Within r2SCAN+U, olivine FePO4 (Pnma, orthorhombic) is found to have a largest atom-resolved magnetic moment of 3.96 Bohr magnetons, a saturation magnetization of 0.00 T and a ferromagnetic stabilization energy relative to the lowest competing magnetic order of -31 meV per magnetic atom. In the lab, FePO4 (Pnma) shows an ordered moment of 4.15 μB (for Fe, at 2 K, by neutron diffraction, on a powder).
RbFeO5S (P21, monoclinic) was studied in DFT (r2SCAN), where its largest atom-resolved magnetic moment equals 3.50 Bohr magnetons, its saturation magnetization equals 0.00 T and its ferromagnetic stabilization energy relative to the lowest competing magnetic order equals -356 meV per magnetic atom.
VCr2F6 (C2, monoclinic) was studied in r2SCAN+U, where its largest atom-resolved magnetic moment equals 3.13 Bohr magnetons, its saturation magnetization equals 0.51 T and its ferromagnetic stabilization energy relative to the lowest competing magnetic order equals -19 meV per magnetic atom.
Within DFT (r2SCAN), In7Ni14Co (Cm, monoclinic) (remark: the magnetic order is undecided) is found to have a largest atom-resolved magnetic moment of 1.82 Bohr magnetons, a saturation magnetization of 0.00 T, an absolute DOS spin polarization at E_F of 0.0 % and a ferromagnetic stabilization energy relative to the lowest competing magnetic order of -4 meV per magnetic atom.
Within DFT (r2SCAN), Ag6Cs12F19 (P-1, triclinic) (remark: the magnetic order is undecided) is found to have a largest atom-resolved magnetic moment of 0.49 Bohr magnetons, a saturation magnetization of 0.01 T and a ferromagnetic stabilization energy relative to the lowest competing magnetic order of 0.0 meV per magnetic atom.
TiZrKF7 (Cmcm, orthorhombic) was studied in DFT (r2SCAN), where its largest atom-resolved magnetic moment equals 1.31 Bohr magnetons, its saturation magnetization equals 0.00 T and its ferromagnetic stabilization energy relative to the lowest competing magnetic order equals -6 meV per magnetic atom.
Within r2SCAN+U, Fe2MnO6 (P312, trigonal) is found to have a largest atom-resolved magnetic moment of 4.00 Bohr magnetons, a saturation magnetization of 0.14 T and a ferromagnetic stabilization energy relative to the lowest competing magnetic order of -51 meV per magnetic atom.
Mn2O3 (P-31c, trigonal) was studied in r2SCAN+U, where its largest atom-resolved magnetic moment equals 4.02 Bohr magnetons, its saturation magnetization equals 1.13 T and its ferromagnetic stabilization energy relative to the lowest competing magnetic order equals -23 meV per magnetic atom. Measurements on Mn2O3 (Pbca) find an ordered moment of 4.2 μB (for Mn, 2 K, neutron powder diffraction).